First-principles data

Formula & Space group & Case & Theory & Cell volume per atom [Å³ per atom] & experiment \\
\hline
RuGa2 & Fddd & -1% biaxial strain in the (100) plane & PET-OMAD-S (machine-learned potential) & 14 & - \\
rhombohedral SnAuAs & R3m, rhombohedral & - & OFR2 & 29 & - \\
PbNb2O6 & C2/m & - & PBEsol+U & 15 & PbNb2O6 (R3m): volume 13.62 Å³/atom (diffraction) \\
hexagonal AuRb & P$\bar{6}$m2, hexagonal & - & DFT (r2SCAN) & 42 & AuRb (Pm-3m): volume 34.64 Å³/atom (diffraction) \\